Computed values

face-centered cubic gold, (1 1 1) surface, slab thickness = 11.8 Å / WC / calculated band-gap energy: 0.0 eV [observed: bulk Au (Fm-3m): band gap 0 eV (a metal, no gap)]
InGaP2 (R-3m) / DFT-PBEsol / cell parameter a: 3.728 Å / cell parameter along the c axis: 18.29 Å / density: 5.576 g/cm³ / mean nearest-neighbour distance: 2.599 Å / minimum interatomic distance: 2.558 Å
Co$_{2}$Ir (C2/c, no. 15) / PET-OMat-S (machine-learned potential) / atomic volume: 12 Å^3/atom
ordered In$_{0.4}$Al$_{0.6}$P$_{0.4}$As$_{0.6}$ (R3m, no. 160), (11$\bar{2}$0) surface, slab thickness = 8.1 Å / PBE+D3(BJ) / calculated band-gap energy: 1.2 eV
monoclinic lithium metaborate, neutral O vacancy (4-fold site), 32-site supercell, all Δμ = 0 relative to the elemental phases / r²SCAN+rVV10 (remark: doubtful: it includes the strain energy of another functional's geometry) / defect formation enthalpy ΔH$_{f}$: 6.9 eV
vacancy-ordered double perovskite cesium hexabromoplatinate (Fm$\bar{3}$m, no. 225), (1 1 0) surface, slab thickness = 15.0 Å / LAK / IP: 6.7 eV
PbSi$_{2}$Ge$_{3}$ (Imm2, no. 44), (0 1 0) surface, slab thickness = 6.1 Å / AM05 (remark: doubtful: it includes the strain energy of another functional's geometry) / surface energy γ: 0.9 J m-2
α-PtO2 (P-3m1), sheet, 4 layers / vdW-DF-C09 / electron affinity (EA): 5.9 eV